Simulation summary

HSE06@PBE run on Cs₄BiTaF₁₂ (space group #164), uniaxially strained by -3% along [11̄00] finished: theoretical minimum direct energy gap = 4.595 eV
HSE06+D3(BJ) run on LaCuOTe (space group P4/nmm) finished: theoretical minimum direct energy gap = 2.171 eV; vs expt.: band gap 2.31 eV (293 K, optical absorption edge)
HSEsol run on InAlN2 (space group P3m1) finished: theoretical minimum direct energy gap = 2.048 eV; vs expt.: Al0.5In0.5N (alloy, wurtzite, P63mc): optical gap 2.56 eV (film, sputtered on sapphire, degenerate n-type 10^20-10^21 cm-3, Burstein-Moss shifted)
hybrid DFT (HSE06) run on rhombohedral BaTiO₃, under biaxial strain of -1.5% in the (0001) plane finished: theoretical minimum direct energy gap = 4.357 eV; vs expt.: unstrained BaTiO3 (P4mm): smallest direct gap 3.05 eV (298 K, optical absorption)
hybrid DFT (HSE06) run on La₂ScLuO₆ (space group #6), uniaxially strained by +1% along [001] finished: theoretical minimum direct energy gap = 5.281 eV
HSE03 run on LaAlO₃ (space group #156) finished: theoretical minimum direct energy gap = 3.938 eV; vs expt.: LaAlO3 (perovskite, R-3c): band gap 5.6 eV
HSE06@PBE run on Hf₂ZrSiO₈ (space group #8), under 7.5 GPa finished: theoretical minimum direct energy gap = 5.562 eV
B3LYP run on In2PSb (space group P3m1), +1% uniaxial strain along [0001] (remark: doubtful: the k-mesh, or the interpolation on it, may be too coarse) finished: theoretical minimum direct energy gap = 0.531 eV
HSE06@PBE run on Ga₃PAs₂ (space group #156), +2.25% [0001]/[11̄00] shear strain finished: theoretical minimum direct energy gap = 1.241 eV
DFT (r2SCAN) run on α-NaAlO₂, uniaxially strained by +1% along [11̄00] finished: theoretical minimum direct energy gap = 5.855 eV
GW (G0W0 from PBE) run on HfZrSe4 (space group P21/m), -3% uniaxial strain along [100] finished: theoretical minimum direct energy gap = 1.448 eV
DFT (PBE) run on Mg3ZnSi2O8 (space group R-3m), +0.8% biaxial strain in the (0001) plane finished: theoretical minimum direct energy gap = 3.371 eV